[HSE06@PBE] orthorhombic AgBiO2 (Pmc21, #26), (001) in-plane biaxial strain of +1% (remark: doubtful: the k-points may have missed a band edge, or a crossing of bands): calculated band gap = 1.7 eV
[PBEsol+D3(BJ)] CuSeS (Pca21), +3% biaxial strain in the (001) plane: calculated band gap = 0.0 eV; vs lab value: unstrained CuSeS (phase not stated): band gap 0 eV (a metal, no gap)
[DFT-r2SCAN] orthorhombic SnSi2O6 (C222, #21): calculated band gap = 4.0 eV
[DFT-PBE] WSSe, 2D slab, uniaxial Δa/a_0 = +1.5%, with a the shortest lattice vector: calculated band gap = 1.6 eV
[HSEsol] Si (elemental silicon): calculated band gap = 1.1 eV; vs lab value: band gap 1.12 eV (diamond structure)
[DFT-PBEsol] Bi4OSe5, 2D slab: calculated band gap = 0.9 eV
[DFT-HSE06] rhombohedral CuFeZr2O6 (R3, #146): calculated band gap = 1.5 eV
[DFT-r2SCAN] tetragonal MgCuPCl (P4/mmm, #123): calculated band gap = 0.0 eV
[PBE0@PBE] trigonal Ge2As2Te5 (P-3m1, #164), +2% [11-20] uniaxial strain (remark: doubtful: the step to a band edge, which was taken from another method's bands, may not hold here): calculated band gap = 0.9 eV
[DFT-PBEsol] orthorhombic ZrGeO4 (zirconium orthogermanate) (Cmmm, #65): calculated band gap = 1.2 eV
[HSE06@PBE] cubic dirubidium sulfide, (001) in-plane biaxial strain of -3%: calculated band gap = 3.0 eV
[vdW-DF-cx] tetragonal FePdNiPt (P4/mmm, #123): calculated band gap = 0.0 eV
[GLLB-SC] monoclinic GeSi2O6 (C2/c, #15), same cell size and shape as SnSi2O6: calculated band gap = 5.5 eV
[GW (G0W0 from LDA)] GaAlN2 (P3m1), -1.5% uniaxial strain along [1-100]: calculated band gap = 4.3 eV
[rev-vdW-DF2] Fe2Pt3Ni3 (Pmmm): calculated band gap = 0.0 eV
[HSE06@PBE] HfSSe, sheet, -1% biaxial strain in its plane: calculated band gap = 1.4 eV
[DFT-PBE] tetragonal Mg2ZrTiO6 (P4/mmm, #123): calculated band gap = 0.7 eV
[DFT-PBEsol] monoclinic sodium hexafluoroscandate: calculated band gap = 6.9 eV
[DFT (LDA)] rhombohedral Ti3Mo3Co7 (R3m, #160), (11-20) in-plane biaxial strain of +1.5%: calculated band gap = 0.0 eV
[HSE06@PBE] orthorhombic In3P2As (Imm2, #44): calculated band gap = 0.9 eV
[DFT (LDA)] rhombohedral Rb2O6IBr (R3m, #160): calculated band gap = 2.4 eV
[DFT-PBEsol] TiOsP (P-62m), -3% biaxial strain in the (10-10) plane, other dimensions held: calculated band gap = 0.0 eV; vs lab value: unstrained TiOsP (C22 (Fe2P type), P-62m): band gap 0 eV (a metal, no gap)
[HSE06@PBE] β-SnSe (Cmcm), +1.6% uniaxial strain along [001]: calculated band gap = 0.6 eV; vs lab value: unstrained SnSe (orthorhombic (GeS-type, Pnma)): band gap 0.99 eV (single crystal, 20 K, x-polarised optical absorption)
[SCAN] NbTaB2 (P4/mmm), on the lattice of NbTaC2: calculated band gap = 0.0 eV